Computed values

[r²SCAN] K₄AgAuP₂ (C2/m, No. 12), neutral phosphorus monovacancy (V_P), 32-atom simulation cell (remark: doubtful: the moment doesn't fit the electron count, so bands are partly filled on this k-mesh): computed maximum gap around the Fermi energy = 0.966 eV, computed E_LUMO − E_HOMO = 0.000 eV
[vdW-DF-cx] antiferrodistortive SrTiO₃, sulfur-on-oxygen substitution (S_O) (6-fold site), 1 in every 24 substituted (remark: doubtful: it includes the strain energy of another functional's geometry): ΔE_sub = 4.40 eV
[DD-r2SCANH] SrCaNI (P-6m2), neutral N vacancy, 32-atom cell: computed E_LUMO − E_HOMO = 0.000 eV
[HSE] TaPd₂ (Immm, No. 71), arsenic-on-palladium substitution (As_Pd), 1 in every 18 substituted: ΔE_sub = 0.51 eV
[r²SCAN] Cr₅S₈ (C2/m, No. 12), neutral chromium monovacancy (V_Cr) (site 3 of 3), 26-atom simulation cell (remark: not the ground state; doubtful: the cells may be in different spin or electronic states, so their differences needn't come from the stated change): density of states within about 0.4 eV of the Fermi energy = 0.346 states/eV per atom, degree of spin polarisation around E_F = 92.55 %
[r²SCAN] Sr2Mg2SiGe (P4mm), neutral Mg vacancy, 24-atom cell: density of states within about 0.4 eV of the Fermi energy = 0.325 states/eV per atom
[SevenNet-0 (machine-learned potential)] ordered MgS₀.₅Se₀.₅(010) surface (Pmmn, No. 59), 10.6 Å thick film: surface energy per unit area = 0.26 J/m^2
[r²SCAN] SrAl₂Te₄ (Cccm, No. 66): cell parameter a = 6.758 angstrom, lattice constant b = 11.86 angstrom, c-axis length = 11.89 angstrom
[PBEsol+D3] Ga₃NP₂ (I4̄m2, No. 119): computed energy band gap = 0.26 eV
[LDA] AgIn₅Sb(100) surface (I4mm, No. 107), 4.9 Å thick film (remark: doubtful: it includes the strain energy of another functional's geometry): surface energy per unit area = 0.65 J/m^2
[GGA-PBEsol] TlAsSe₃(100) surface (P2₁, No. 4), 14.3 Å thick film: surface energy per unit area = 0.27 J/m^2
[HSE12s] LaPdSi(112̄0) surface (P6₃/mmc, No. 194), 4.2 Å thick film: work function = 3.62 eV
[EAM (force field)] CoNi₂Cu₂(101̄0) surface (P3̄m1, No. 164), 8.6 Å thick film: surface energy per unit area = 1.98 J/m^2
[GGA-PBEsol] Hf3Zr3GaBi2 (P-62m): volume = 21.7 Å3/atom
[MS-PBEl] Sn₃S₄Se₂ (R3, No. 146), ultrathin sheet, 3-layer: average electron effective mass = 0.37 m_0
[PET-MAD-S 1.6 (machine-learned potential)] Th₂Pd₂In (P4/mbm, No. 127): formation enthalpy = -0.89 eV atom⁻¹
[r²SCAN] CrCo₃ (P4/mmm, No. 123), neutral chromium monovacancy (V_Cr), 32-atom host supercell, Co-rich regime (remark: doubtful): formation energy E_f = 0.38 eV
[rVV10] CuB2C8N8 (C2/m), sheet, 2 layers: IP = 9.11 eV
[MS-PBEl] AgAlSe₂ (P4̄m2, No. 115): computed maximum gap around the Fermi energy = 1.223 eV, computed E_LUMO − E_HOMO = 1.223 eV; vs observed: AgAlSe2 (I-42d): band gap 2.7 eV (powder, diffuse reflectance)
[HSE] Zr2ZnAl (I4/mmm), (100) surface, 10.7 Å film: work function = 3.87 eV
[GGA-PBEsol] CuIn₂AsTe₂ (I4̄m2, No. 119): elastic stiffness coefficient c44 = 30.01 GPa, VRH Poisson's ratio = 0.314, longitudinal sound velocity v_l (polycrystalline) = 3.712 km s⁻¹, speed of sound (shear waves, polycrystal) = 1.934 km s⁻¹, Debye temperature (elastic) = 209.3 K
[r²SCAN] CaLaNi₄In₂ (Pmm2, No. 25), neutral calcium monovacancy (V_Ca), 32 atoms per supercell, pure elements as reference: formation energy E_f = 2.66 eV
[HISS] KMnCl₃(001) surface (P2₁/m, No. 11), 8.0 Å thick film (remark: not the ground state; doubtful: it includes the strain energy of another functional's geometry): surface energy per unit area = 0.07 J/m^2
[HSE06+BSE] KI2 (C2/m): exciton binding energy (lowest direct state) = 2.075 eV
[GGA-PBEsol] FePd2Ni5 (I4/mmm), neutral Ni vacancy (next to 4 Fe and 8 Ni), 32-atom cell: density of states within about 0.4 eV of the Fermi energy = 1.150 states/eV per atom, degree of spin polarisation around E_F = -43.32 %, net spin magnetisation per cell = 24.99 Bohr magnetons, highest spin magnetic moment among all atomic sites = 2.878 Bohr magnetons
[optB86b-vdW] ordered Ga₀.₅Al₀.₅As (Cm, No. 8), neutral antisite arsenic on the gallium sublattice (As_Ga), 40 atoms per supercell, pure elements as reference (remark: doubtful: it includes the strain energy of another functional's geometry): formation energy E_f = 0.43 eV
[GGA-PBEsol] AlBAs₂ (P1, No. 1), neutral arsenic monovacancy (V_As) (site 1 of 6), 24 atoms per supercell, pure elements as reference: formation energy E_f = 2.60 eV
[HISS+SOC] HgHfTiAg (Cmm2, No. 35): computed energy band gap = 0.00 eV
[MS1] Ga₂AlSb₃ (Cm, No. 8), neutral antimony monovacancy (V_Sb) (next to 1 Al and 3 Ga), 36-atom simulation cell: computed E_LUMO − E_HOMO = 0.000 eV
[r²SCAN] Cs₂NbBr₂I₄(110) surface (C2/m, No. 12), 6.8 Å thick film: density of states within about 0.2 eV of the Fermi energy = 1.178 states/eV per atom
[r²SCAN] Ca₃In₄Ge₂ (P31m, No. 157), neutral indium monovacancy (V_In) (9-fold site), 27 atoms per supercell, pure elements as reference (remark: doubtful): formation energy E_f = 0.37 eV
[HSE12s] Cu₅Zn₂Al(100) surface (I4/mmm, No. 139), 9.3 Å thick film: work function = 4.37 eV